DFT results

1. HgSnSeTe (Pmc2_1, no. 26): LDA (VWN) electronic DOS in a window of about ±0.2 eV centered on the Fermi energy 0.325 states/eV per atom
2. Heusler SnCo2Sc: DFT-LDA electronic DOS in a window of about ±0.2 eV centered on the Fermi energy 0.495 states/eV per atom, mean Fermi velocity ⟨vF⟩ 3.419 10⁵ m/s, spin polarisation in the vicinity of the Fermi level 49.94 %, largest single-site spin moment (m_max) 0.589 μ_B; vs experiment: ordered moment 0.55 μB (for Co, magnetization at 5 K)